Computed values

Calculations on the I_Te defect in Mo2W2S7Te in No. 6 (1/4 substitution) with HSE06+D3(BJ) yield a calculated width of the largest electronic gap close to EF of 1.150 eV and a calculated HOMO-LUMO gap of 0.000 eV.
Calculations on Br substituting for F in LiSrCuF6 in P312 (1 in 18) with HSE06 yield a calculated width of the largest electronic gap close to EF of 4.174 eV, a calculated HOMO-LUMO gap of 1.978 eV, a net μ_spin per cell of 6 μ_B and a largest atomic spin magnetic moment of 1.310 μ_B.
Calculations on the Te_Sb defect in Al2In2As3Sb in No. 156 (1/4 substitution) with HSE06 yield a calculated width of the largest electronic gap close to EF of 0.871 eV and a calculated HOMO-LUMO gap of 0.000 eV.
With r2SCAN+rVV10, we obtain for the Bi_Po defect in PoO2 in No. 225 (1/16 substitution) a calculated width of the largest electronic gap close to EF of 1.447 eV and a calculated HOMO-LUMO gap of 0.000 eV.
With HSE06, we obtain for BiBaBS4 in No. 2 a calculated width of the largest electronic gap close to EF of 2.912 eV and a calculated HOMO-LUMO gap of 2.912 eV. As measured, BiBaBS4 (C2/m) has a band gap of 2.34 eV (experimental value quoted from Geng et al.).
With r²SCAN, we obtain for the S_N defect (site 3 of 3) in MoMg3N4 in No. 31 (1/16 substitution) a calculated width of the largest electronic gap close to EF of 2.448 eV and a calculated HOMO-LUMO gap of 0.580 eV.
Calculations on the neutral I_i defect in Cu2BeI4 in No. 121 (simulation box of 35 atoms) with B3LYP yield a calculated width of the largest electronic gap close to EF of 2.409 eV, a net μ_spin per cell of 1 μ_B and a largest atomic spin magnetic moment of 0.205 μ_B.
Calculations on the Ga_Zn defect in Al2ZnSe4 in No. 111 (1/8 substitution) with HSE06 yield a calculated width of the largest electronic gap close to EF of 2.026 eV, a calculated HOMO-LUMO gap of 0.414 eV, a net μ_spin per cell of 1 μ_B and a largest atomic spin magnetic moment of 0.249 μ_B. In experiments on Al2ZnSe4 (I-4), the band gap is 3.52 eV (at 13 K, by optical spectroscopy, on a single crystal).
With LDA, we obtain for the Zn_Ag defect in AgYS2 in No. 156 (1/9 substitution) a calculated width of the largest electronic gap close to EF of 1.909 eV and a calculated HOMO-LUMO gap of 0.000 eV.
Calculations on the neutral Vac_Cd defect in ZnCdMg2O4 in No. 123 (simulation box of 32 atoms) with HSE06 (remark: doubtful: the moment doesn't fit the electron count, so bands are partly filled on this k-mesh) yield a calculated width of the largest electronic gap close to EF of 1.837 eV, a calculated HOMO-LUMO gap of 0.000 eV, a net μ_spin per cell of 1.5 μ_B and a largest atomic spin magnetic moment of 0.207 μ_B.
Calculations on Sb2SeTe2 in No. 2 with r2SCANh yield a calculated width of the largest electronic gap close to EF of 0.593 eV and a calculated HOMO-LUMO gap of 0.593 eV. As measured, Sb2SeTe2 (alloy, R-3m) has a band gap of 0.42 eV (98 K, FTIR).
With PBEsol, we obtain for the Ti_La defect (next to 3 H) in La2Se2HF in No. 187 (1/8 substitution) (remark: doubtful: the moment doesn't fit the electron count, so bands are partly filled on this k-mesh) a calculated width of the largest electronic gap close to EF of 1.271 eV and a calculated HOMO-LUMO gap of 0.000 eV.
Calculations on a neutral Te vacancy (site 1 of 4) in Ga8Te4Se3S in P1 (32-atom cell) with HSE06+D3(BJ) yield a calculated width of the largest electronic gap close to EF of 0.589 eV and a calculated HOMO-LUMO gap of 0.589 eV.
Calculations on Li substituting for Ru in B20 RuGe in P213 (25% Li) with MS2 yield a calculated width of the largest electronic gap close to EF of 0.211 eV and a calculated HOMO-LUMO gap of 0.000 eV. In the lab, undoped RuGe (B20 cubic, P213) shows a band gap of 0.15 eV (ceramic, electrical resistivity).
With r²SCAN, we obtain for the Rb_Ba defect in MgBa2TeO6 in No. 225 (1/8 substitution) a calculated width of the largest electronic gap close to EF of 2.917 eV and a calculated HOMO-LUMO gap of 0.000 eV.
Calculations on the Bi_Sn defect in Sn2HfBa3O9 in No. 164 (16.7% Bi-doped) with r²SCAN yield a calculated width of the largest electronic gap close to EF of 2.004 eV and a calculated HOMO-LUMO gap of 0.000 eV.
With HSE06, we obtain for the neutral Vac_N defect in Zn4P6N12Se in No. 217 (simulation box of 46 atoms) a calculated width of the largest electronic gap close to EF of 1.623 eV, a calculated HOMO-LUMO gap of 1.623 eV, a net μ_spin per cell of 1 μ_B and a largest atomic spin magnetic moment of 0.126 μ_B.
With HSE06@PBE, we obtain for F substituting for O (next to 2 Li and 1 Ta) in LiTaO3 in Cmcm (1 in 18) a calculated width of the largest electronic gap close to EF of 4.283 eV, a calculated HOMO-LUMO gap of 0.993 eV, a net μ_spin per cell of 1 μ_B and a largest atomic spin magnetic moment of 0.262 μ_B. Measurements on undoped LiTaO3 (R3c) find a band gap of 4.53 eV (powder, diffuse reflectance).
Calculations on Rb on the K site in defect pyrochlore potassium niobate (substituted fraction x = 1/8) with evGW0@PBEsol yield a calculated width of the largest electronic gap close to EF of 4.002 eV and a calculated HOMO-LUMO gap of 4.002 eV.
With HSE06, we obtain for the W_Sc defect in hexagonal delafossite CuScO2 (25% W-doped) a calculated width of the largest electronic gap close to EF of 0.266 eV and a calculated HOMO-LUMO gap of 0.000 eV. Experimentally, undoped CuScO2 (phase not stated) has an optical gap of 3.3 eV.
With r²SCAN, we obtain for the Al_B defect (site 2 of 2) in LuCa4B3O10 in No. 8 (1/6 substitution) a calculated width of the largest electronic gap close to EF of 4.782 eV and a calculated HOMO-LUMO gap of 4.782 eV.
Calculations on the neutral Vac_As defect in SrAsH in No. 160 (simulation box of 36 atoms) with rMS-RPBEl yield a calculated width of the largest electronic gap close to EF of 1.118 eV and a calculated HOMO-LUMO gap of 0.000 eV.
With r²SCAN, we obtain for Mg6MnO8 in Fm-3m a calculated width of the largest electronic gap close to EF of 3.190 eV and a calculated HOMO-LUMO gap of 3.190 eV.
With HSE06, we obtain for Au substituting for Pd in a sheet of PdGeS3 (1 in 4) (remark: doubtful) a calculated width of the largest electronic gap close to EF of 0.738 eV, a net μ_spin per cell of 0.000 μ_B and a largest atomic spin magnetic moment of 0.000 μ_B.
With PBEsol0, we obtain for V2Sr3AsO7 in No. 8 (two solute atoms near each other) (remark: doubtful) a calculated width of the largest electronic gap close to EF of 2.011 eV.
With HSE06, we obtain for the Sn_As defect (site 2 of 2) in In5P2As3 in No. 22 (1/9 substitution) a calculated width of the largest electronic gap close to EF of 0.305 eV and a calculated HOMO-LUMO gap of 0.000 eV. As measured, In5P2As3 (alloy, F-43m) has a band gap of 0.79 eV (film, 77 K, photoluminescence).
With HSE06, we obtain for Ge substituting for Sn in MgGa2SnN4 in I-42m (1 in 4) a calculated width of the largest electronic gap close to EF of 2.647 eV and a calculated HOMO-LUMO gap of 2.647 eV.
Calculations on Zn4Hg2SeTe5 in No. 156 with HSE03 yield a calculated width of the largest electronic gap close to EF of 0.476 eV and a calculated HOMO-LUMO gap of 0.476 eV.
With r2SCAN0, we obtain for monoclinic NbYO4 a calculated width of the largest electronic gap close to EF of 6.384 eV and a calculated HOMO-LUMO gap of 6.384 eV. In the lab, NbYO4 (C2/c) shows a band gap of 4.55 eV (monoclinic fergusonite, powder, UV-vis diffuse reflectance).
With HSE06, we obtain for SnZrMg2O6 in No. 146 a calculated width of the largest electronic gap close to EF of 5.807 eV and a calculated HOMO-LUMO gap of 5.807 eV.
With MS-PBEl, we obtain for the Br_O defect (site 3 of 5) in K2MgH4Cr2O10 in No. 2 (1/20 substitution) a calculated width of the largest electronic gap close to EF of 1.962 eV and a calculated HOMO-LUMO gap of 0.781 eV.
Calculations on cubic TiS2 in No. 227 with HISS yield a calculated width of the largest electronic gap close to EF of 0.616 eV and a calculated HOMO-LUMO gap of 0.616 eV. Experiment gives TiS2 (P-3m1) a band gap of 0.3 eV (give or take 0.1, an indirect gap, at an unstated temperature, by angle-resolved photoemission, on a nearly stoichiometric sample).